LDA run on cubic TaGe (F-43m, cubic) finished: near-Fermi-level density of states (DOS, window half-width ≈ 0.2 eV) = 0.838 states/eV per atom, mean magnitude of the group velocity on the Fermi surface = 3.782 10⁵ m/s
SevenNet-l3i5 (machine-learned potential) run on tetragonal SnSi9 (I-4m2, tetragonal) finished: formation enthalpy = 0.1 eV/atom
PBE run on tetragonal SiO2 (silica) (P42/mnm, tetragonal), using the GeO2 cell parameters finished: average nearest-neighbor distance = 1.873 angstrom, average distance from the Si site to its 6 nearest neighbors = 1.913 angstrom
MACE-MPA-0 (machine-learned potential) run on orthorhombic V3TaO8 (Amm2, orthorhombic), -0.5% axial strain in the [010] direction finished: average volume per atom = 13 Å³/atom
PBE run on tetragonal Pd2Pt (I4/mmm, tetragonal), -2% axial strain in the [100] direction finished: near-Fermi-level density of states (DOS, window half-width ≈ 0.2 eV) = 2.092 states/eV per atom, E_strained − E_unstrained = 3.533 meV per atom, tension-positive uniaxial stress = -3.879 GPa
PET-OMat-S (machine-learned potential) run on hexagonal Co2PAs (P-6m2, hexagonal) finished: average volume per atom = 13 Å³/atom
PET-OMat-S (machine-learned potential) run on monoclinic AlIn3As4 (Cc, monoclinic) finished: formation enthalpy = -0.3 eV/atom
LDA run on tetragonal AgGaO2 (silver gallium oxide) (P4/mmm, tetragonal) finished: mean magnitude of the group velocity on the Fermi surface = 2.018 10⁵ m/s
MACE-MPA-0 (machine-learned potential) run on cubic perovskite lead hafnate finished: bulk elastic modulus = 172 GPa [experiment: PbHfO3 (orthorhombic perovskite, Pbam): bulk modulus = 142 GPa]
r²SCAN run on 4H-germanium, [1-100], [11-20] shear strain component = +1.8% finished: lowest optical phonon frequency at Γ (imaginary shown as negative) = 51.62 cm-1
r²SCAN run on rock salt zinc sulfide (Fm-3m, cubic) finished: formation enthalpy = -0.7 eV/atom [experiment: ZnS (β, F-43m): formation enthalpy = -203 kJ/mol, or -1.05 eV/atom]
r²SCAN run on orthorhombic PtRu3 (Pmm2, orthorhombic), -0.8% axial strain in the [010] direction finished: near-Fermi-level density of states (DOS, window half-width ≈ 0.2 eV) = 1.057 states/eV per atom, mean magnitude of the group velocity on the Fermi surface = 3.885 10⁵ m/s, E_strained − E_unstrained = 1.350 meV per atom, tension-positive uniaxial stress = -3.877 GPa
PBE run on body-centered cubic molybdenum finished: elastic constant C44 = 101.3 GPa, ν (Hill average) = 0.302, longitudinal wave speed cL in a polycrystal = 6.452 km/s, vt (polycrystal) = 3.437 km/s, elastic-constant Debye temperature TD = 456.2 K [experiment: C44 = 109 GPa (body-centered cubic, quoted earlier experiment), Poisson's ratio = 0.31 (293 K), longitudinal speed of sound = 6.3 km/s, transverse speed of sound = 3.4 km/s (293 K), Debye temperature = 450 K (low-temperature value)]
PBEsol run on monoclinic PdPtGeSi (Pm, monoclinic), -1% axial strain in the [100] direction finished: near-Fermi-level density of states (DOS, window half-width ≈ 0.2 eV) = 0.249 states/eV per atom, E_strained − E_unstrained = 0.790 meV per atom, tension-positive uniaxial stress = -1.645 GPa
LDA run on monoclinic MnIrS4 (P21/c, monoclinic) finished: formation enthalpy = -0.9 eV/atom
PBEsol run on monoclinic BaSrTi2O6 (BST50) (Pm, monoclinic) finished: lattice parameter a = 3.962 angstrom, unit-cell parameter b = 3.930 angstrom, c-axis lattice parameter = 7.912 angstrom, crystallographic density Dx = 5.616 g/cm³, average nearest-neighbor distance = 2.064 angstrom, β angle of the conventional unit cell = 90.14 °
PBE+rVV10L run on tetragonal SnCuAg (I4mm, tetragonal), at 16 GPa finished: near-Fermi-level density of states (DOS, window half-width ≈ 0.2 eV) = 0.246 states/eV per atom, mean magnitude of the group velocity on the Fermi surface = 10.90 10⁵ m/s
r²SCAN run on tetragonal YNbO4 (yttrium niobate) (P-4m2, tetragonal), at 15 GPa finished: reciprocal of the direction-averaged inverse hole effective mass = 1.341 m_0
PBEsol run on double perovskite MoNiBa2O6 finished: formation enthalpy = -2.3 eV/atom
PBEsol run on Sr2ScNbO6 (Pmm2) finished: average volume per atom = 13 Å³/atom
LDA run on tetragonal HfZrO4 (HZO) (P-4m2, tetragonal) finished: average volume per atom = 11 Å³/atom
PBE+D3(BJ) run on hexagonal MoWSe4 (P-6m2, hexagonal) finished: average volume per atom = 20 Å³/atom
PBE+D3(BJ) run on trigonal AsSe (arsenic monoselenide) (P-3m1, trigonal) finished: formation enthalpy = -0.1 eV/atom [experiment: As4Se4 (monoclinic, P21/c): formation enthalpy = -154 kJ/mol (298.15 K)]
GLLB-SC run on monoclinic ZrCl4 (zirconium tetrachloride) (P2/c, monoclinic), at 8 GPa finished: theoretical energy gap = 5.0 eV